| Formula | Symmetry | Theory | Result | measured |
|---|---|---|---|---|
| MgZr3N | Pm-3m | r²SCAN | modulus of rigidity (G) 70 GPa; elastic modulus (E) 179 GPa | - |
| C40 niobium disilicide | - | r²SCAN | bulk elastic modulus 184 GPa | bulk modulus 191.5 GPa (single crystal, resonant ultrasound spectroscopy) |